Simulation summary

monoclinic Ca4Fe9O17 (C2, #5) by DFT (r2SCAN) (remark: the magnetic order is undecided) -> largest atomic magnetic moment 3.83 μB, spontaneous magnetization 0.47 T, spin polarization ratio at the Fermi energy (absolute value) 100 %, E(lowest non-FM order) − E(FM) -149 meV per magnetic atom
cubic copper aluminate (Fd-3m, #227) by DFT (r2SCAN) (remark: the magnetic order is undecided) -> largest atomic magnetic moment 0.68 μB, spontaneous magnetization 0.00 T
full-Heusler Co2FeAl by DFT (r2SCAN) -> largest atomic magnetic moment 2.93 μB, spontaneous magnetization 1.29 T, spin polarization ratio at the Fermi energy (absolute value) 64 %; vs experiment: saturation magnetisation = 1.23 T (bulk); CoFe0.5Al0.5 (Pm-3m): ordered moment = 2.68 μB (film, 10 nm, for Fe, 300 K, XMCD sum rules)
monoclinic Ca3NdMn4O12 (Pm, #6) by DFT (r2SCAN) (remark: 4f moments left out) -> largest atomic magnetic moment 2.73 μB, spontaneous magnetization 0.71 T, spin polarization ratio at the Fermi energy (absolute value) 100 %, E(lowest non-FM order) − E(FM) 6 meV per magnetic atom
cubic YIG (Ia-3d, #230) by DFT (r2SCAN) -> largest atomic magnetic moment 3.83 μB, spontaneous magnetization 0.25 T, E(lowest non-FM order) − E(FM) -280 meV per magnetic atom; vs experiment: ordered moment = 3.75 μB (garnet, for Fe, octahedral (a) site, polarized neutron diffraction), saturation magnetisation = 0.176 T (garnet, polycrystal, 298 K, porosity 1.7%)
tetragonal MnRh4 (I4/m, #87) by DFT (r2SCAN) -> largest atomic magnetic moment 3.74 μB, spontaneous magnetization 0.00 T, spin polarization ratio at the Fermi energy (absolute value) 0.00 %, E(lowest non-FM order) − E(FM) -97 meV per magnetic atom
rhombohedral NiMnF6 (R-3, #148) by hybrid DFT (HSE06) -> largest atomic magnetic moment 2.56 μB, spontaneous magnetization 0.60 T, E(lowest non-FM order) − E(FM) 11 meV per magnetic atom; vs experiment: saturation moment per atom = 0.569 μB (LiSbF6 type, 4.2 K, magnetization vs 1/H)
monoclinic Sr2NbMoO6 (C2/m, #12) by r2SCAN+U -> largest atomic magnetic moment 1.63 μB, spontaneous magnetization 0.00 T, E(lowest non-FM order) − E(FM) -54 meV per magnetic atom
tetragonal LiLaSb (P4/nmm, #129) by r2SCAN+rVV10 -> largest atomic magnetic moment 0.10 μB, spontaneous magnetization 0.00 T, spin polarization ratio at the Fermi energy (absolute value) 0.00 %, E(lowest non-FM order) − E(FM) -10 meV per magnetic atom
monoclinic BiCrSb14Te24 (Cm, #8) by r2SCAN+rVV10 -> largest atomic magnetic moment 3.19 μB, spontaneous magnetization 0.03 T, E(lowest non-FM order) − E(FM) 2 meV per magnetic atom
hexagonal Fe7Ir (P-6m2, #187) by DFT (r2SCAN) -> largest atomic magnetic moment 2.95 μB, spontaneous magnetization 2.37 T, spin polarization ratio at the Fermi energy (absolute value) 62 %
orthorhombic ordered MnNiGe0.5Si0.5 (Pmn2_1, #31) by DFT (r2SCAN) -> largest atomic magnetic moment 3.36 μB, spontaneous magnetization 0.98 T, spin polarization ratio at the Fermi energy (absolute value) 32 %, E(lowest non-FM order) − E(FM) 40 meV per magnetic atom